Formula	Symmetry	Case	Theory	Remark	Result	measured
ordered MgSe0.75S1.25	P1, #1	-	DFT-PBE	doubtful	directional harmonic mean hole mass ⟨1/mh*⟩⁻¹ 0.353 m₀	-
Fe2MnPtNi4	Pmm2, #25	-	DFT-PBEsol	not the ground state	formation energy per atom -0.06 eV/atom	-
α-Ti	-	-	DFT (LDA)	-	lowest optical-branch frequency at the BZ center (negative for an imaginary mode) 116.9 cm^-1	-
IrRuCl6	-	sheet, +1% uniaxial strain along a shortest lattice vector	DFT-HSE06	-	magnetic moment per atom 0.12 μB/atom	-
GeS2	P42/nmc, #137	-1.5% biaxial strain in the (001) plane	GW (G₀W₀@PBE)	-	theoretical smallest valence-to-conduction band gap at the same k-point 2.540 eV	-
Au3InSn4	P-3m1	-	DFT-PBE	doubtful: it includes the strain energy of another functional's geometry	formation energy per atom -0.11 eV/atom	-
In2PCl	P-6m2	-	rev-vdW-DF2	-	theoretical bandgap 0.58 eV	-
berlinite (AlPO4)	P3121, #152	-2.4% biaxial strain in the (11-20) plane	PBE0@PBE	-	theoretical smallest valence-to-conduction band gap at the same k-point 8.705 eV	-
A-type Y2O3	P-3m1	-	PBE+D3(BJ)-ATM	without LO-TO splitting	highest Γ-point phonon frequency 495 cm^-1	Y2O3 (Ia-3): highest zone-centre phonon 592 cm⁻¹ (powder, Raman)
Pb2TiSnO6	P4/mmm, #123	-	DFT-PBEsol	-	theoretical bandgap 1.85 eV	-
SnSb2Te4	-	two-dimensional (2D) nanosheet	DFT-HSE06	-	E_vac − E_CBM 4.29 eV	-
lacunar spinel V4GaS8	F-43m, #216	-	DFT-r2SCAN	-	average volume per atom 17.6 A^3/atom	volume 17.34 Å³/atom (diffraction)
CrWN2	Pmm2	+1% uniaxial strain along [010]	DFT-PBEsol	-	a-axis length 2.735 Å; lattice parameter b 2.801 Å; c-axis lattice parameter 4.757 Å; mass density 12.02 g/cc; average nearest-neighbor distance 2.093 Å; shortest center-to-vertex distance in the N coordination polyhedron 2.083 Å	-
Cu2MnInF7	Imma, #74	-	DFT-r2SCAN	-	largest single-site spin moment (m_max) 4.600 μB	-
Pb3HfTi2O9	Cmmm	-	DFT-PBE	doubtful: it includes the strain energy of another functional's geometry	formation energy per atom -2.32 eV/atom	-
ordered ZnS0.5Se0.5	P-4m2, #115	-0.75% biaxial strain in the (110) plane	DFT-PBE	-	theoretical bandgap 1.48 eV	-
CuPt-ordered GaP0.5As0.5	-	-	DFT-PBE	-	directional harmonic mean hole mass ⟨1/mh*⟩⁻¹ 0.146 m₀	-
Co2HfPt2	I4/mmm, #139	-	DFT-PBEsol	-	magnetic moment per atom 0.63 μB/atom	-
InGa5AlSb7	R3m	+2.4% biaxial strain in the (10-10) plane	PET-MAD-S 1.6 (machine-learned potential)	-	average volume per atom 30.8 A^3/atom	-
V2Fe21P6	Fm-3m, #225	-	DFT-PBE	-	formation energy per atom -0.31 eV/atom	-
alpha-Sn	Fd-3m, #227	-	DFT-PBE	without LO-TO splitting	highest Γ-point phonon frequency 175 cm^-1	Sn (alpha-Sn, diamond structure, Fd-3m): highest zone-centre phonon 197 cm⁻¹ (film, Raman spectroscopy)
NaFeO2	C2/m, #12	-	SCAN	-	magnetic moment per atom 0.00 μB/atom	NaFeO2 (R-3m): saturation moment per atom 1.25 μB (in a saturating field, pulsed-field magnetization to 25 T)
SrI2	Fm-3m, #225	-	DFT-r2SCAN	-	bulk modulus B 24 GPa	-
Na2MnCl4	Pbam, #55	-	DFT-PBE	-	largest Mn–ligand distance in the first coordination shell 2.602 Å	-
Zr4O7Se	Pmm2	-	HSE03	-	theoretical smallest valence-to-conduction band gap at the same k-point 1.836 eV	-
rock-salt CsF	Fm-3m	-	DFT-r2SCAN	-	average volume per atom 27.2 A^3/atom	volume 27.11 Å³/atom (diffraction)
Cs2KNiF5	P4/mbm	-	DFT-r2SCAN	-	magnetic moment per atom 0.22 μB/atom	-
Co3Cu2	C2/m	+1.6% biaxial strain in the (100) plane	AM05	-	magnetic moment per atom 0.95 μB/atom	-
SnMoS4	P-6m2	-	HSE06@PBE	-	theoretical smallest valence-to-conduction band gap at the same k-point 1.571 eV	-
TaWSe4	Cmmm, #65	-	DFT-PBE	-	electronic DOS in a window of about ±0.2 eV centered on the Fermi energy 0.662 states/eV per atom	-
eta carbide (Fe2C)	-	+3% biaxial strain in the (100) plane, other dimensions held	DFT-PBEsol	-	magnetic moment per atom 1.11 μB/atom	unstrained Fe2C (ε): saturation moment per atom 1.15 μB
ordered Cd0.75Zn0.25S	P-43m, #215	-	DFT-PBEsol	-	mass density 4.729 g/cc; average nearest-neighbor distance 2.409 Å; a-axis length 5.712 Å; ⟨dNN⟩ (S site, 4-fold coordination) 2.476 Å	-